DFT results

crystal  space group  case  method  remark  result  expt.
Al₂AsSb  #115  -  r2SCAN  -  formation energy -0.41 eV/atom  -
hcp Pd  -  (101̄0) plane strained biaxially by -1%  PBE  -  density of states within about 0.2 eV of the Fermi level 2.449 states/eV per atom; energy relative to the unstrained cell 1.887 meV/atom; mean in-plane stress, positive in tension -1.790 GPa  -
Zn₃TeO₆  #146  -  r2SCAN  doubtful: it includes the strain energy of another functional's geometry  formation energy -1.44 eV/atom  -
Pb2CuO3  Immm  -  PBE  -  lattice constant a 3.546 Å; lattice constant b 4.003 Å; lattice constant c 13.16 Å; density 9.348 g/cm³; mean distance to the nearest neighbour 2.181 Å  -
PbGe2C  P3m1  -1% biaxial strain in the (0001) plane  rev-vdW-DF2  -  density of states within about 0.2 eV of the Fermi level 0.454 states/eV per atom; mean Fermi velocity 5.551 10⁵ m/s; mean in-plane stress, positive in tension -2.041 GPa  -
cubic RbPbBr₃  #221  pressure: 2 GPa  PBE  -  volume 39.3 Å³/atom  -
RuCo₂MnNi₄  #115  -  PBEsol  -  formation energy 0.06 eV/atom  -
B2 CoFe  -  -  PBE  -  volume 11.6 Å³/atom  volume = 11.66 Å³/atom (diffraction)